HgPbSe2 in P-4m2, #115 | DFT-r2SCAN | maximum phonon frequency at Γ (simulation cell): 157.9 1/cm | energy of mixing ΔE_mix (reference states: HgSe and PbSe, both in space group F-43m): 38.16 meV atom⁻¹
NaAuBaTeSe in P2, #3, -2.4% uniaxial strain along [010] | M05-2X | calculated bandgap energy: 5.03 eV
Ba2IrO4 in I4/mmm, #139, +1% biaxial strain in the (110) plane, other dimensions held | HSE12+SOC | calculated bandgap energy: 0.00 eV [experimental value: Ba2IrO4 (I4/mmm): band gap = 0.11 eV (film, 295 K, optical absorption edge)]
Ti6Al2P in P-62m, #189 | MS2 | calculated bandgap energy: 0.00 eV
La2S3 in C2/m | DFT-r2SCAN | density: 3.926 g/cm^3 | average nearest-neighbour interatomic distance: 2.860 Å | a-axis lattice constant: 7.381 Å | lattice parameter b: 12.73 Å | unit-cell parameter c: 7.147 Å | β (conventional cell): 109.5 deg [experimental value: La2S3 (γ, I-43d): density = 4.93 g/cm³]
Na3AuTe2 in R-3c, #167 | r2SCAN+D4 | wavenumber of the lowest-lying optical phonon at the Brillouin zone centre (negative if imaginary): 41.17 1/cm | mean clamped-ion dielectric constant: 5.095 | long-wavelength index of refraction (isotropic average): 2.257 | birefringence Δn (ne − no): 0.662
MoWN2 in P-6m2, on the lattice of ZrWN2 | DFT (LDA) | calculated bandgap energy: 0.00 eV
ScInSe2 in P6_3/mmc, #194, -1% biaxial strain in the (0001) plane | DFT-PBEsol | wavenumber of the lowest-lying optical phonon at the Brillouin zone centre (negative if imaginary): 41.78 1/cm
Ga3AlPBi3 in Pmm2, #25, on the lattice of Ga3AlPSb3 | PET-OMAD-S (machine-learned potential) (remark: without LO-TO splitting) | top zone-centre optical mode: 402 1/cm
CuPd5As in P4/mmm, #123 | DFT-HSE06 (remark: doubtful: it includes the strain energy of another functional's geometry) | formation enthalpy: -0.39 eV atom⁻¹
YAuInGa4 in P4/mmm | SevenNet-0 (machine-learned potential) (remark: without LO-TO splitting) | top zone-centre optical mode: 172 1/cm
AlB2-type VB2 in P6/mmm, +3% uniaxial strain along [0001], other dimensions held | DFT-PBEsol (remark: without LO-TO splitting) | top zone-centre optical mode: 944 1/cm
InBAl3Sb5 in Imm2, #44 | DFT-PBEsol | compression modulus: 57 GPa
LaNi2Ga2 in I4/mmm, on the lattice of LaAg2Ga2 | revTPSS | density of states N(E) averaged over approximately EF ± 0.2 eV: 0.825 states/eV per atom
MgAu2ZnGa in P3m1 | PET-MAD-S 1.6 (machine-learned potential) | wavenumber of the lowest-lying optical phonon at the Brillouin zone centre (negative if imaginary): 56.27 1/cm
Ti2PdCoZn2In2 in P-4m2, #115 | r2SCAN+rVV10 | cell volume per atom: 15.4 A^3/atom
ordered Si0.25Ge0.75 in R3m, #160, +1.5% biaxial strain in the (0001) plane | GFN1-xTB (tight binding) | cell volume per atom: 24.2 A^3/atom
SnGe3O8 in R-3 | DFT (LDA) | calculated bandgap energy: 1.39 eV
BaMgCu in P4/nmm, #129 | DFT-HSE06 | cell volume per atom: 31.4 A^3/atom
Ta2WN3 in P-62c, #190, on the lattice of Ta2NbN3 | DFT (LDA) | density of states N(E) averaged over approximately EF ± 0.4 eV: 0.383 states/eV per atom
PdPtGe in P6_3mc, #186 | DFT-HSE06 | density of states N(E) averaged over approximately EF ± 0.2 eV: 0.266 states/eV per atom
ordered Mg0.25Zn0.5Cd0.25S0.25Te0.75 in Pm, #6 | DFT-PBEsol | formation enthalpy: -0.57 eV atom⁻¹
CuBrCl in P2/m, #10 | rev-vdW-DF2 | net magnetization: 0.15 Bohr magnetons per atom
Cs2KMoBrF5 in I4mm, +1.5% biaxial strain in the (001) plane | DFT-r2SCAN (remark: without LO-TO splitting) | top zone-centre optical mode: 475 1/cm